How well do first-principles methods describe Li2WO3(TeO3) (P21/c)?

Volume. Calculations give 12.21 Å³/atom with r²SCAN, 11.63 Å³/atom with HSE06+D3, 11.94 Å³/atom with r2SCAN+D3, 13.35 Å³/atom with revPBE, 13.51 Å³/atom with RPBE, 13.13 Å³/atom with vdW-DF2, 12.57 Å³/atom with LAK, 12.03 Å³/atom with revPBE+D3, 12.25 Å³/atom with HSE06, 11.39 Å³/atom with LDA, 12.04 Å³/atom with MS2, 12.28 Å³/atom with PBE0, 12.01 Å³/atom with PBEsol and 12.71 Å³/atom with PBE. Measurements give 12.21 Å³/atom (293 K, diffraction).

Density. Calculations give 5.73 g/cm³ with r²SCAN and 5.86 g/cm³ with r2SCAN+rVV10. In the lab it is 5.729 g/cm³ (calculated from unit cell).